Calculated properties

PW91 gives MgZnO2 [P3m1] ((0001) in-plane biaxial strain of +1%) a CBM effective mass of 0.25 m0.
PBEsol gives Li2NiCuO4 [I-4m2] a calculated electronic band gap of 0.0 eV.
PBEsol gives Pd3Nb2Se8 [Pbam] an average volume per atom of 22 Å^3/atom.
PBEsol predicts that S [Pm-3m] has an average volume per atom of 16 Å^3/atom. When S (Fddd) is measured, the volume is 25.52 Å³/atom (diffraction).